r²SCAN+rVV10 gives Mn2TeS (Pmn2_1) an average volume per atom of 25.1 Å³/atom.
perturbation theory (r²SCAN) gives Ga2SbAs (I-42d) a high-frequency dielectric constant used as input to AMSET of 13.5.
r²SCAN with independent particles and G0W0's gap, where absorption reaches 1 per μm predicts that Hf3O3N2 (R-3m) (remark: by direct transitions alone, 0.31 eV above the indirect gap) has a photon energy at α = 1 × 10⁴ cm⁻¹ of 4.36 eV.
r²SCAN's bands fitted to HSE06's (with spin-orbit coupling) gives Rb2GaAlSn4 (P21) (temperature: 900, bands: hse06, carriers: electrons, doping: 19) a SOC-included HSE06 gap of the input bands of 0.78 eV.
DFT (r2SCAN) gives a (10-12)-oriented surface of tungsten tetraboride (P6_3/mmc) a surface energy per unit area of 3.40 J/m².
DFT (r2SCAN) predicts that W2Tc3Al intermetallic (P4/mmm) has an E_form of -0.27 eV/atom.
r²SCAN+U predicts that Li2VO2F (P63/mmc) has a magnetic moment per atom of 0.00 μB/atom.
DFT (r2SCAN) predicts that mercury molybdenum oxide (Hg8Mo3O13) (P2/c) has an electronic part of the relative permittivity (ε_el) of 6.36.
DFT (r2SCAN) predicts that boron monosulfide (P2/m) (temperature: 300) has an isotropic average of the lattice thermal conductivity tensor at 300 K without isotopic disorder (phonon Boltzmann equation, r2SCAN meta-GGA) of 38.52 W m⁻¹ K⁻¹, a r2SCAN BTE 4ph share of heat-carrying phonon scattering at T = 300 K of 3.0 % and a phonon mean free path at 50% cumulative lattice thermal conductivity at 300 K (BTE, r2SCAN) of 83.3 nm.
DFT (r2SCAN) predicts that lutetia (Ia-3) has an E_form of -3.86 eV/atom. In experiments on it, the formation enthalpy is -1878 kJ/mol (powder, 298 K, combustion calorimetry).
DFT (r2SCAN) predicts that copper aluminum telluride (I-42d) has an average volume per atom of 27.4 Å³/atom.
DFT (PBEsol) predicts that Zr2Zn intermetallic (I4/mmm) has an average volume per atom of 19.7 Å³/atom.